When Au2AgTi (P4/mmm, no. 123) is calculated with r2SCAN meta-GGA, the V/N is 17.2 A^3/atom.

We ran r2SCAN meta-GGA on Al4PdIr2La (R-3m, no. 166) and found that its V/N is 17.7 A^3/atom.

When CrBe2Ac3O8 (P-3m1, no. 164) is calculated with r2SCAN+U, the V/N is 12.4 A^3/atom.

When LaPd2Cu3 (P6/mmm) is calculated with r2SCAN meta-GGA, the V/N is 16.6 A^3/atom.

We ran r2SCAN+rVV10 on C13H13CuKN2O3S (P-1, no. 2) and found that its V/N is 10.2 A^3/atom.

When Pt2PdLa (R-3m, no. 166) is calculated with r2SCAN meta-GGA, the V/N is 19.3 A^3/atom.

When RbAsSe3 (P2_1, no. 4) is calculated with r2SCAN+rVV10, the V/N is 31.1 A^3/atom.

We ran r2SCAN meta-GGA on Nb12RuAl3 (Pmmm) and found that its V/N is 17.3 A^3/atom.

We ran r2SCAN+U on Cr4Y3LaO12 (Pm, no. 6) and found that its V/N is 11.2 A^3/atom.

When CrCuTl2Br6 (Fm-3m, no. 225) is calculated with r2SCAN+U+rVV10, the V/N is 26.8 A^3/atom.

When RbPuO3 (Pm-3m) is calculated with r2SCAN+U, the V/N is 15.9 A^3/atom.

We ran r2SCAN meta-GGA on CaGeIrO5 (C2/c, no. 15) and found that its V/N is 12.1 A^3/atom.

We ran r2SCAN meta-GGA on PaCaBa2O6 (P2_1/c, no. 14) and found that its V/N is 16.8 A^3/atom.

We ran r2SCAN meta-GGA on Zn2Ag5Ca2 (P4/mmm, no. 123) and found that its V/N is 20.1 A^3/atom.

We ran r2SCAN meta-GGA on Mg2Pd2Sn (Immm) and found that its V/N is 18.7 A^3/atom.

When Na3AlB2O6 (P-3m1, no. 164) is calculated with r2SCAN meta-GGA, the V/N is 10.6 A^3/atom.

When ZrCuSn (P63mc) is calculated with r2SCAN meta-GGA, the V/N is 18.8 A^3/atom.

When RaKP (Pnma, no. 62) is calculated with r2SCAN+rVV10, the V/N is 39.3 A^3/atom.

We ran r2SCAN meta-GGA on Ru4HoB4 (I4_1/acd, no. 142) and found that its V/N is 11.5 A^3/atom.

When YGaAl (Pnma) is calculated with r2SCAN meta-GGA, the V/N is 20.5 A^3/atom.

When CoThAs (P-3m1, no. 164) is calculated with r2SCAN meta-GGA, the V/N is 19.4 A^3/atom.

When Ti3ZrSb4 (R3, no. 146) is calculated with r2SCAN meta-GGA, the V/N is 20.5 A^3/atom.

We ran r2SCAN meta-GGA on dithulium trisulfide (Tm2S3) (Ia-3, no. 206) and found that its V/N is 24.3 A^3/atom. In experiments on it, the volume is 24.35 Å³/atom (diffraction).

We ran r2SCAN meta-GGA on Cu4IrNi4 (I4/mmm, no. 139) and found that its V/N is 11.4 A^3/atom.

We ran r2SCAN+rVV10 on ErDyRb2Se4 (P2/m, no. 10) and found that its V/N is 29.7 A^3/atom.

When CdRb2Br2Cl2 (I4/mmm, no. 139) is calculated with r2SCAN+rVV10, the V/N is 32.4 A^3/atom.

When Y5Ir2Ag (I4/mcm) is calculated with r2SCAN meta-GGA, the V/N is 25.0 A^3/atom.

When Ni3Ta4S16 (C2/m, no. 12) is calculated with r2SCAN+rVV10, the V/N is 18.7 A^3/atom.

We ran r2SCAN meta-GGA on Ti2Pt3Cu3 (R32) and found that its V/N is 14.3 A^3/atom.

When Pb3FeLa5 (P6_3/mcm, no. 193) is calculated with r2SCAN meta-GGA, the V/N is 32.5 A^3/atom.

We ran r2SCAN meta-GGA on ZnAuAgZr (F-43m, no. 216) and found that its V/N is 17.6 A^3/atom.

We ran r2SCAN+U on NiLiRb2F6 (I4/mmm, no. 139) and found that its V/N is 13.5 A^3/atom.